DFT-PBEsol run on zincblende cadmium telluride (F-43m, no. 216), (001) plane strained biaxially by +3% (remark: doubtful) finished: lattice thermal conductivity κ_L along c at 300 K = 5.689 W m⁻¹ K⁻¹; vs experimental value: unstrained CdTe (F-43m): thermal conductivity 7.5 W/(m K) (300 K)